Computed values

Q: What does DFT-r2SCAN give for trigonal HfGa7In9MnCu18O36 (P3m1)?
A: The V/N is 12.5 Å³/atom.

Task: estimate the DFT-r2SCAN result for orthorhombic Ga2MnMgN4 (Pmn21).
Answer: V/N 11.6 Å³/atom

Task: estimate the DFT-r2SCAN result for rhombohedral Be6BCl3F12 (R3m).
Answer: V/N 14.2 Å³/atom

Q: What does optB86b-vdW give for orthorhombic GaS2 (Pmm2)?
A: The V/N is 25.1 Å³/atom.

Q: What does DFT-r2SCAN give for trigonal ZnSi2N2 (P-3m1)?
A: The V/N is 13.4 Å³/atom.

In the lab, Bi2Se3 (R-3m) shows a volume of 28.38 Å³/atom (diffraction).
Task: estimate the vdW-DF3-opt2 result for trigonal Bi2Se3 (bismuth selenide) (P-3c1).
Answer: V/N 30.2 Å³/atom

Q: What does DFT-HSE06 give for tetragonal Zn8P2SeS3Br2 (P-4)?
A: The V/N is 22.1 Å³/atom.

As measured, Mn2O3 (Ia-3) has a volume of 10.45 Å³/atom (diffraction).
Task: estimate the r2SCAN+U result for Mn2O3 (R-3).
Answer: V/N 10.3 Å³/atom

Task: estimate the DFT-r2SCAN result for Ba2InSbO6 (Fm-3m).
Answer: V/N 14.2 Å³/atom

In the lab, ZrAs2 (Pnma) shows a volume of 18.87 Å³/atom (diffraction).
Task: estimate the DFT-r2SCAN result for tetragonal ZrAs2 (zirconium diarsenide) (P4/nmm).
Answer: V/N 19.3 Å³/atom

Q: What does DFT-r2SCAN give for trigonal Ti2Pt2Ag2O9 (P-3c1)?
A: The V/N is 12.1 Å³/atom.

Q: What does DFT-r2SCAN give for orthorhombic BiHgW2Nb2Ti2 (Cmcm)?
A: The V/N is 19.3 Å³/atom.